Computed values

Within DFT-r2SCAN, NdNi2As2 in I4/mmm (remark: 4f levels left out) is found to have a calculated bandgap energy of 0.0 eV.
Cs2OsWO8 in I-42m was studied in DFT-r2SCAN, where its average volume per atom equals 22 Å3/atom.
Rb2NaScCl6 in Fm-3m was studied in r2SCAN+rVV10, where its average volume per atom equals 27 Å3/atom.
LaNiAsO in P4/nmm was studied in DFT-r2SCAN, where its transport spin polarization (negative if minority spins dominate) equals 0.0 %, its minimum directional plasma frequency equals 0.36 eV, its plasma frequency maximized over polarization directions equals 4.70 eV, its resistivity–mean free path product equals 17.4 10⁻¹⁶ Ω m², its ρλ along the best axis equals 11.6 10⁻¹⁶ Ω m² and its RMS Fermi velocity vF,rms equals 5.18 10⁵ m/s.
Within DFT-r2SCAN, ordered CoAs0.5P1.5 in P21 is found to have a calculated density of 5.84 g/cm^3, an E_compound − E_competing phases of 13 meV/atom and a cohesive energy (E_coh) of 4.20 eV atom⁻¹.
Within DFT-r2SCAN, Mn3GaN in Pm-3m is found to have an average volume per atom of 13 Å3/atom. Experiment gives it a volume of 11.85 Å³/atom (diffraction).
Sc(SeH)S in Cmc21 was studied in HSE06+D3, where its average volume per atom equals 21 Å3/atom.
TlBiF4 in Immm was studied in r2SCAN+rVV10, where its total magnetic moment per atom equals 0.0 μB/atom.
Li2NiUO4 in Imm2 was studied in r2SCAN+U, where its highest magnetic moment on any atom equals 1.29 μB, its μ0M equals 0.00 T and its E(lowest non-FM order) − E(FM) equals -27 meV per magnetic atom.
Within DFT-PBE, Sr2YbPt2 in P-3m1 is found to have an average volume per atom of 28 Å3/atom.
Hg2Zn2TeSe3 in C2 was studied in r2SCAN+rVV10, where its formation enthalpy equals -0.5 eV atom⁻¹.
LaCuSe2 in P21/c was studied in DFT-r2SCAN, where its formation enthalpy equals -1.5 eV atom⁻¹.
(HF)3(NF3) in R3 was studied in r2SCAN+rVV10, where its formation enthalpy equals -1.2 eV atom⁻¹.
Cu2MgGeSe4 in Pc was studied in DFT-r2SCAN, where its smallest direct gap of the r2SCAN band structure underlying the model equals 0.64 eV.
Within DFT-r2SCAN, alpha-CsSnI3 is found to have a formation enthalpy of -1.1 eV atom⁻¹.
Zn(IO3)2 in P3 was studied in r2SCAN+rVV10, where its formation enthalpy equals -0.7 eV atom⁻¹.